According to r2SCAN+U, ZrNb2V2O6 [Cmcm] has a largest local moment of 2.21 Bohr magnetons, a Js of 0.00 T and an energy of the lowest non-ferromagnetic order relative to the ferromagnetic state of -155.8 meV per magnetic atom.

According to r2SCAN, MnGeO₄ [Cmmm] has a largest local moment of 2.46 Bohr magnetons, a Js of 0.00 T and an energy of the lowest non-ferromagnetic order relative to the ferromagnetic state of -11 meV per magnetic atom.

According to r2SCAN, FeCoBeAl [P4mm] has a largest local moment of 2.54 Bohr magnetons, a Js of 0.66 T, a modulus of the electron spin polarization P(EF) of 31 % and an energy of the lowest non-ferromagnetic order relative to the ferromagnetic state of 34.3 meV per magnetic atom.

At the PBEsol level, Ni₃Hf₇S₁₄ [P-3] (remark: the magnetic order is undecided) shows a largest local moment of 0.16 Bohr magnetons, a Js of 0.00 T, a modulus of the electron spin polarization P(EF) of 41 % and an energy of the lowest non-ferromagnetic order relative to the ferromagnetic state of 1 meV per magnetic atom.

In the lab, FeVO4 (P-1) shows an ordered moment of 4.51 μB (for Fe, the largest of three sites, along the ellipse's major axis, at 2 K, by neutron diffraction). At the r2SCAN+U level, triclinic FeVO₄ [P-1] shows a largest local moment of 3.99 Bohr magnetons, a Js of 0.00 T and an energy of the lowest non-ferromagnetic order relative to the ferromagnetic state of -10 meV per magnetic atom.

Measurements on MgMnO3 (R-3) find an ordered moment of 2.527 μB (for Mn, 3 K, powder neutron diffraction). At the r2SCAN+U level, MgMnO₃ [Cmcm] (remark: the magnetic order is undecided) shows a largest local moment of 2.62 Bohr magnetons, a Js of 0.78 T and an energy of the lowest non-ferromagnetic order relative to the ferromagnetic state of 0.0 meV per magnetic atom.

According to r2SCAN+U, Mn₁₅FeO₃₂(NO₂) [P1] has a largest local moment of 3.89 Bohr magnetons, a Js of 0.00 T and an energy of the lowest non-ferromagnetic order relative to the ferromagnetic state of -21 meV per magnetic atom.

According to r2SCAN, Mn₂Ni₈Ga₄AlSi [R-3m] has a largest local moment of 3.72 Bohr magnetons, a Js of 0.00 T, a modulus of the electron spin polarization P(EF) of 0.00 % and an energy of the lowest non-ferromagnetic order relative to the ferromagnetic state of -12 meV per magnetic atom.

According to r2SCAN, Co₇Pt [P-6m2] has a largest local moment of 2.00 Bohr magnetons, a Js of 1.69 T, a modulus of the electron spin polarization P(EF) of 64 % and an energy of the lowest non-ferromagnetic order relative to the ferromagnetic state of 149 meV per magnetic atom.

According to r2SCAN, HgMn₂S₃ [P3m1] has a largest local moment of 4.18 Bohr magnetons, a Js of 0.00 T and an energy of the lowest non-ferromagnetic order relative to the ferromagnetic state of -133 meV per magnetic atom.

At the r2SCAN level, Dy₄CrMn₃BeB₁₅ [Pm] (remark: 4f moments left out) shows a largest local moment of 2.26 Bohr magnetons, a Js of 0.00 T, a modulus of the electron spin polarization P(EF) of 0.00 % and an energy of the lowest non-ferromagnetic order relative to the ferromagnetic state of -63 meV per magnetic atom.

At the r2SCAN+U level, Pb₂MnO₄ [P4₂/mbc] shows a largest local moment of 2.66 Bohr magnetons, a Js of 0.00 T and an energy of the lowest non-ferromagnetic order relative to the ferromagnetic state of -1.6 meV per magnetic atom.

At the r2SCAN+rVV10 level, Lu₅Sn₃O [I4/mcm] (remark: the magnetic order is undecided) shows a largest local moment of 0.07 Bohr magnetons, a Js of 0.07 T and a modulus of the electron spin polarization P(EF) of 68 %.

At the r2SCAN level, La₃ZnN₂ [P6₃/mmc] shows a largest local moment of 0.21 Bohr magnetons, a Js of 0.00 T, a modulus of the electron spin polarization P(EF) of 0.00 % and an energy of the lowest non-ferromagnetic order relative to the ferromagnetic state of -16 meV per magnetic atom.

At the r2SCAN+U level, AlV7O16 [C2/c] (remark: the magnetic order is undecided) shows a largest local moment of 0.79 Bohr magnetons, a Js of 0.00 T and an energy of the lowest non-ferromagnetic order relative to the ferromagnetic state of -1 meV per magnetic atom.

According to r2SCAN, Y₃MgC [Pm-3m] has a largest local moment of 0.22 Bohr magnetons, a Js of 0.10 T and a modulus of the electron spin polarization P(EF) of 55 %.